{"compound": "Mg2SSe", "space_group": "P4/mmm", "system": "+1.5% uniaxial strain along [110], other dimensions held", "method": "DFT (PBEsol)", "mean electron effective mass [electron masses]": 0.31}
{"compound": "Hf5CN4", "space_group": "R-3m", "method": "DFT-LDA", "lattice constant a [Å]": 3.178, "lattice constant c [Å]": 38.78, "density [g/cm³]": 14.11, "mean distance to the nearest neighbour [Å]": 2.236}
{"compound": "Ba2SnTiO6", "space_group": "P4/mmm", "system": "+3% uniaxial strain along [100]", "method": "PET-OMat-S (machine-learned potential)", "volume [Å³ per atom]": 14.1}
{"compound": "Cu2NiO4", "space_group": "Imma", "method": "DFT (PBE)", "longest distance from O to its first shell of neighbours [Å]": 1.985}
{"compound": "BaSrHfSnO6", "space_group": "F-43m", "system": "+1.5% uniaxial strain along [110]", "method": "DFT (PBE)", "energy relative to the unstrained cell [meV/atom]": 2.199, "uniaxial stress, positive in tension [GPa]": 3.279}
{"compound": "matlockite-type yttrium oxychloride", "system": "+4.5% biaxial strain in the (110) plane", "method": "PET-OMat-S+D3(BJ) (machine-learned potential)", "volume [Å³ per atom]": 17.7, "experiment": "unstrained YOCl (P4/nmm): volume = 16.75 Å³/atom (diffraction)"}
{"compound": "WMoS4", "space_group": "P-6m2", "system": "+2% uniaxial strain along [11-20]", "method": "optB88-vdW", "volume [Å³ per atom]": 18.6}
{"compound": "Co3Sn3Si", "space_group": "Cm", "system": "+2% biaxial strain in the (001) plane", "method": "DFT (PBEsol)", "volume [Å³ per atom]": 16.5}
{"compound": "AgCuAl2", "space_group": "P-3m1", "method": "PET-OMAD-S (machine-learned potential)", "lowest optical phonon at the zone centre (negative if imaginary) [cm⁻¹]": 106.7}
{"compound": "LuGa2AlO6", "space_group": "R3", "method": "MACE-MPA-0+D3(BJ) (machine-learned potential)", "elastic constant C44 [GPa]": 80.04, "Poisson's ratio (Hill average)": 0.307, "longitudinal speed of sound in a polycrystal [km/s]": 6.457, "transverse speed of sound in a polycrystal [km/s]": 3.409, "elastic Debye temperature [K]": 522.9}
{"compound": "CuSn8Sb", "space_group": "C222", "system": "on the lattice of AuSn8Sb", "method": "DFT (PBEsol)", "mean distance to the nearest neighbour [Å]": 2.820, "mean distance from the Cu site to its 8 nearest neighbours [Å]": 2.787}
{"compound": "InTe", "system": "sheet, +1% uniaxial strain in its plane, at right angles to a shortest lattice vector", "method": "revPBE+SOC", "ionization potential [eV]": 5.18}
{"compound": "HfWN2", "space_group": "P-6", "system": "+0.8% biaxial strain in the (0001) plane", "method": "DFT (PBE)", "volume [Å³ per atom]": 11.8}
{"compound": "Th2BiN2", "space_group": "I4/mmm", "method": "PET-OMat-S (machine-learned potential)", "shear modulus (Hill average) [GPa]": 36.28, "Young's modulus (Hill average) [GPa]": 92.14, "elastic constant C11 [GPa]": 130.5, "elastic constant C12 [GPa]": 63.85, "elastic constant C13 [GPa]": 40.03, "elastic constant C33 [GPa]": 80.13}
{"compound": "AuAg3In", "space_group": "R3m", "method": "SevenNet-l3i5 (machine-learned potential)", "formation energy [eV per atom]": 0.02}
{"compound": "NaCaCo2F7", "space_group": "Imma", "method": "PBE+U", "lattice constant a [Å]": 7.340, "lattice constant b [Å]": 7.522, "lattice constant c [Å]": 10.45}
{"compound": "In4C2Ge", "space_group": "R3m", "system": "at 4 GPa", "method": "DFT-LDA", "theoretical band gap [eV]": 0.00}
{"compound": "HfZrMoN3", "space_group": "P3m1", "method": "DFT-LDA", "density of states within about 0.4 eV of the Fermi level [states/eV per atom]": 0.417}
{"compound": "wurtzite gallium(III) phosphide", "space_group": "P63mc", "system": "-0.5% uniaxial strain along [11-20]", "method": "GFN1-xTB (tight binding)", "energy relative to the unstrained cell [meV/atom]": 0.182, "uniaxial stress, positive in tension [GPa]": -0.533}
{"compound": "Cs2PbGeBr6", "space_group": "Fm-3m", "system": "on the lattice of Cs2PbGeCl6", "method": "HSE06 hybrid DFT", "theoretical smallest direct gap [eV]": 0.596}
{"compound": "Li3Cd", "space_group": "Fm-3m", "method": "DFT-LDA", "density of states within about 0.2 eV of the Fermi level [states/eV per atom]": 0.434, "mean Fermi velocity [10⁵ m/s]": 7.848, "shear modulus (Hill average) [GPa]": 12.89, "Young's modulus (Hill average) [GPa]": 34.09, "elastic constant C11 [GPa]": 37.29, "elastic constant C12 [GPa]": 29.35}
{"compound": "CrFeBr4", "space_group": "Cm", "method": "vdW-DF2", "density of states within about 0.2 eV of the Fermi level [states/eV per atom]": 0.639, "spin polarisation near the Fermi level [%]": -53.29, "largest spin moment on one atom [μB]": 3.949}
{"compound": "PdAs2O6", "space_group": "P-31m", "method": "PET-OMat-S (machine-learned potential)", "volume [Å³ per atom]": 11.1}
{"compound": "hexagonal cadmium selenide", "method": "BLYP", "volume [Å³ per atom]": 31.2, "experiment": "volume = 28.05 Å³/atom (diffraction)"}
{"compound": "TiZr2TaSe8", "space_group": "C2/m", "system": "+1.5% biaxial strain in the (100) plane", "method": "PBE+D3(BJ)", "lattice constant a [Å]": 24.72, "lattice constant b [Å]": 3.651, "lattice constant c [Å]": 6.326, "density [g/cm³]": 6.276, "mean distance to the nearest neighbour [Å]": 2.637, "shortest distance from Se to its first shell of neighbours [Å]": 2.595}
{"compound": "cesium silver antimony chloride double perovskite", "method": "DFT (PBEsol)", "volume [Å³ per atom]": 29.5, "experiment": "volume = 30.32 Å³/atom (213 K, diffraction)"}
{"compound": "SnGeCO", "space_group": "R3m", "method": "SevenNet-0 (machine-learned potential)", "volume [Å³ per atom]": 15.5}
{"compound": "ordered MnS0.5Te0.5", "space_group": "R-3m", "method": "DFT (PBE)", "net magnetic moment [μB per atom]": 0.00}
{"compound": "LiCu4PBi2", "space_group": "P4/mmm", "method": "DFT (PBEsol)", "formation energy [eV per atom]": 0.03}
{"compound": "Heusler Ni2MgIn", "method": "DFT (PBEsol)", "elastic constant C44 [GPa]": 88.19, "Poisson's ratio (Hill average)": 0.343}
{"compound": "GaAl3O6", "space_group": "R-3", "method": "DFT (PBEsol)", "volume [Å³ per atom]": 9.4}
{"compound": "Hf3Co3Ge2Si", "space_group": "P-6", "method": "DFT (PBEsol)", "remark": "doubtful", "net magnetic moment [μB per atom]": 0.03}